DFT results

crystal & space group & system & method & result & experiment \\
\hline
MnFe2Pt3 & P2/m & - & DFT-PBE & ρ 14.52 g/cm³; average nearest-neighbor distance 2.649 angstrom; cell parameter a 4.641 angstrom; b-axis lattice constant 2.781 angstrom; cell parameter along the c axis 6.671 angstrom; conventional unit cell angle β 92.54 ° & - \\
rhombohedral scandium fluoride & R$\bar{3}$c & - & DFT-PBE & ρ 2.516 g/cm³; average nearest-neighbor distance 2.036 angstrom; cell parameter a 5.750 angstrom; cell parameter along the c axis 14.10 angstrom; Sc-site bond length averaged over the 6 nearest neighbours 2.036 angstrom & density = 2.62 g/cm³ \\
lutetium niobate & P2/c & - & DFT-PBEsol & ρ 7.893 g/cm³; average nearest-neighbor distance 1.959 angstrom; cell parameter a 5.039 angstrom; b-axis lattice constant 5.331 angstrom; cell parameter along the c axis 5.224 angstrom; conventional unit cell angle β 95.72 ° & - \\
MgAl7 & R-3m & - & DFT (LDA) & ρ 2.697 g/cm³; average nearest-neighbor distance 2.826 angstrom; cell parameter a 2.846 angstrom; cell parameter along the c axis 56.15 angstrom; Mg-site bond length averaged over the 12 nearest neighbours 2.906 angstrom & - \\
hafnium germanate & Pmmm & - & DFT-PBE & ρ 7.652 g/cm³; average nearest-neighbor distance 1.983 angstrom; cell parameter a 3.082 angstrom; b-axis lattice constant 6.634 angstrom; cell parameter along the c axis 6.689 angstrom; Hf-site bond length averaged over the 6 nearest neighbours 2.054 angstrom & - \\
NaGe$_2$ (sodium germanide) & P$\bar{3}$m1 & - & DFT-PBE & ρ 3.817 g/cm³; average nearest-neighbor distance 2.727 angstrom; cell parameter a 4.067 angstrom; cell parameter along the c axis 5.109 angstrom; Na-site bond length averaged over the 6 nearest neighbours 3.155 angstrom & - \\
AgGaSeTe & P4mm & - & DFT-PBEsol & ρ 7.450 g/cm³; average nearest-neighbor distance 2.893 angstrom; cell parameter a 3.367 angstrom; cell parameter along the c axis 7.553 angstrom; Ag-site bond length averaged over the 13 nearest neighbours 3.160 angstrom & - \\
KI & Fm-3m & -1.5% uniaxial strain along [110] & DFT-PBEsol & ρ 3.210 g/cm³; average nearest-neighbor distance 3.498 angstrom; shortest K–X distance (X in the first shell) 3.498 angstrom; longest K bond length in the first coordination shell 3.509 angstrom; average transverse strain 0.516 % & unstrained KI (NaCl type, Fm-3m): density = 3.12 g/cm³ \\
MgTaO$_3$ (magnesium tantalum oxide) & Pm$\bar{3}$m & - & DFT-PBEsol & ρ 6.737 g/cm³; average nearest-neighbor distance 2.148 angstrom; cell parameter a 3.967 angstrom; Mg-site bond length averaged over the 12 nearest neighbours 2.805 angstrom & - \\
vanadium & Im$\bar{3}$m & - & DFT-PBEsol & ρ 6.534 g/cm³; average nearest-neighbor distance 2.562 angstrom; cell parameter a 2.958 angstrom; V-site bond length averaged over the 8 nearest neighbours 2.562 angstrom & density = 6.1 g/cm³ (bcc), a = 3.039 Å (293 K) \\
CuSe2NbO7 & Cmcm & - & r²SCAN+D3(BJ) & ρ 4.895 g/cm³; average nearest-neighbor distance 1.800 angstrom; cell parameter a 10.82 angstrom; b-axis lattice constant 7.437 angstrom; cell parameter along the c axis 7.186 angstrom; Cu-site bond length averaged over the 4 nearest neighbours 2.236 angstrom & - \\
Fe$_2$Ni intermetallic & P$\bar{3}$m1 & - & DFT-r2SCAN & ρ 8.194 g/cm³; average nearest-neighbor distance 2.504 angstrom; cell parameter a 2.538 angstrom; cell parameter along the c axis 6.191 angstrom; Fe-site bond length averaged over the 12 nearest neighbours 2.541 angstrom & - \\
h-scandium nitride & - & - & DFT-PBEsol & ρ 3.726 g/cm³; average nearest-neighbor distance 2.131 angstrom; cell parameter a 3.692 angstrom; cell parameter along the c axis 4.454 angstrom; Sc-site bond length averaged over the 4 nearest neighbours 2.155 angstrom & ScN (B1, Fm-3m): density = 4.21 g/cm³ \\
TaRu intermetallic & P4/mmm & - & DFT-PBEsol & ρ 15.11 g/cm³; average nearest-neighbor distance 2.729 angstrom; cell parameter a 3.024 angstrom; cell parameter along the c axis 3.390 angstrom; Ta-site bond length averaged over the 14 nearest neighbours 2.908 angstrom & density = 14.83 g/cm³ (L1_0), a = 3.155, c = 3.206 Å (diffraction) \\
VMoSi4 & F222 & - & DFT-PBEsol & ρ 5.549 g/cm³; average nearest-neighbor distance 2.489 angstrom; cell parameter a 4.535 angstrom; b-axis lattice constant 8.049 angstrom; cell parameter along the c axis 8.502 angstrom; V-site bond length averaged over the 14 nearest neighbours 2.749 angstrom & - \\
hexagonal yttria & P$\bar{3}$m1 & - & DFT-PBEsol & ρ 5.660 g/cm³; average nearest-neighbor distance 2.257 angstrom; cell parameter a 3.637 angstrom; cell parameter along the c axis 5.783 angstrom; d$_{min}$(Y–any atom) 2.185 angstrom & Y2O3 (bcc, Ia-3): density = 5.03 g/cm³ \\
Ge$_5$C$_3$ & Amm2 & pressure: 15 GPa & DFT-PBE & ρ 6.237 g/cm³; average nearest-neighbor distance 1.897 angstrom; shortest Ge–X distance (X in the first shell) 1.905 angstrom; longest Ge bond length in the first coordination shell 2.196 angstrom; ΔV/V -13.20 % & - \\
SiIn & P6$_3$mc & - & DFT-PBE & ρ 4.303 g/cm³; average nearest-neighbor distance 2.596 angstrom; cell parameter a 4.060 angstrom; cell parameter along the c axis 7.725 angstrom; d$_{min}$(In–any atom) 2.596 angstrom & - \\
LaPtCdCu intermetallic & F$\bar{4}$3m & - & DFT-PBEsol & ρ 10.51 g/cm³; average nearest-neighbor distance 2.969 angstrom; cell parameter a 6.857 angstrom; Pt-site bond length averaged over the 8 nearest neighbours 2.969 angstrom & - \\
NaTl-type LiGa & - & - & DFT-PBEsol & ρ 4.376 g/cm³ & - \\
HfSi$_3$C$_2$Ge$_2$ & P3m1 & - & rVV10 & ρ 5.766 g/cm³; average nearest-neighbor distance 2.132 angstrom; cell parameter a 3.242 angstrom; cell parameter along the c axis 13.67 angstrom; mean distance between the Hf site and its first-shell neighbors 2.247 angstrom & - \\
Ba$_2$HfO$_6$Ru & Fm-3m & -0.75% uniaxial strain along [001] & DFT-r2SCAN & ρ 7.978 g/cm³; average nearest-neighbor distance 2.185 angstrom; shortest Hf–X distance (X in the first shell) 2.055 angstrom; longest Hf bond length in the first coordination shell 2.073 angstrom; average transverse strain 0.175 % & - \\
L10 FeNi & - & - & DFT-PBEsol & ρ 8.850 g/cm³; average nearest-neighbor distance 2.467 angstrom; cell parameter a 2.467 angstrom; cell parameter along the c axis 3.530 angstrom; Ni-site bond length averaged over the 12 nearest neighbours 2.477 angstrom & a = 2.533, c = 3.582 Å (tetrataenite, X-ray diffraction); FeNi (tetrataenite, P4/mmm): density = 8.275 g/cm³ (calculated from cell) \\
nickel disilicide & Fm$\bar{3}$m & under uniaxial strain of -0.75% in the [110] direction & DFT-PBE & ρ 4.740 g/cm³; average nearest-neighbor distance 2.353 angstrom; shortest Si–X distance (X in the first shell) 2.353 angstrom; longest Si bond length in the first coordination shell 2.358 angstrom; average transverse strain 0.272 % & unstrained NiSi2 (C1, Fm-3m): density = 4.859 g/cm³ (X-ray) \\